DFT results

PET-OMAD-S (machine-learned potential) predicts that Lu6AsS4 (Cmcm, #63) has a heat of formation of -1.62 eV per atom.
SevenNet-0 (machine-learned potential) gives CrW5Pt2 (P-4m2, #115) a heat of formation of -0.13 eV per atom.
HSE06 predicts that Zr2NiZn3 (P63/mmc) (remark: doubtful: it includes the strain energy of another functional's geometry) has a heat of formation of -0.28 eV per atom.
LDA predicts that Fe2CuAl3 (P4/mmm, #123) (remark: doubtful: it includes the strain energy of another functional's geometry) has a heat of formation of -0.36 eV per atom.
r2SCAN+rVV10 predicts that Mg2Si (P4/nmm, #129) (remark: doubtful: it includes the strain energy of another functional's geometry) has a heat of formation of -0.08 eV per atom. As measured, Mg2Si (Fm-3m) has a formation enthalpy of -67 kJ/mol.
HSE06 gives NaMnO4 (P21/c) a heat of formation of -1.00 eV per atom.
MACE-MPA-0 (machine-learned potential) gives Mn4Al3Ga9 (P2/m) a heat of formation of -0.19 eV per atom.
LDA gives GeSiCSn (Pmm2, #25) (remark: doubtful: it includes the strain energy of another functional's geometry) a heat of formation of 0.50 eV per atom.